Simulation summary

Formula; Space group; measured; Method; Volume [Å³/atom]
trigonal AgBr9Mg2Rb3; P-3m1; -; r2SCAN+rVV10; 30.2
triclinic C6H15F4NS; P-1; volume = 8.81 Å³/atom (153 K, diffraction); r2SCAN+rVV10; 8.1
orthorhombic Au2MgPd3; Cmmm; -; DFT-r2SCAN; 15.9
Rb8O5; C2/m; -; r2SCAN+rVV10; 27.9
Ca8PtAu2; C2/m; -; DFT-r2SCAN; 34.3
monoclinic Mg4S8Y3; C2/m; -; DFT-r2SCAN; 20.8
tetragonal Gd4O7S3Si2; I41/amd; volume = 14.93 Å³/atom (diffraction); DFT-r2SCAN; 15.0
monoclinic Ag2F8GaNa; C2/m; -; DFT-r2SCAN; 13.8
orthorhombic F11NpPu2; Ibam; -; r2SCAN+U; 17.4
orthorhombic Au3In4N5Sr8; Immm; -; DFT-r2SCAN; 23.7
orthorhombic Cu2GeSSe2; Imm2; -; DFT-r2SCAN; 20.4
monoclinic Ba3Ga2Sn7; P2/m; -; DFT-r2SCAN; 30.6
orthorhombic Ba4Ir2O10Zn; Cmc21; -; DFT-r2SCAN; 15.2
MnCuGaAl; Pmmm; -; DFT-r2SCAN; 13.4
tetragonal MgPdZn2; I4/mmm; -; DFT-r2SCAN; 14.8
Mg6In2N; Fm-3m; -; DFT-r2SCAN; 19.1
NiCuGa; Cm; -; DFT-r2SCAN; 11.8
tetragonal Pt5SiY; P4/mmm; -; DFT-r2SCAN; 16.5
WI6; P-31m; -; r2SCAN+rVV10; 36.4
YRh4B; P6/mmm; -; DFT-r2SCAN; 15.0
orthorhombic SnY6Zn5; Immm; -; DFT-r2SCAN; 23.3
triclinic C18H15N3O4; P-1; -; r2SCAN+rVV10; 9.2
tetragonal Pt4Rh4Ru; I4/mmm; -; DFT-r2SCAN; 14.4
monoclinic CoCu2La2; C2/m; -; DFT-r2SCAN; 22.2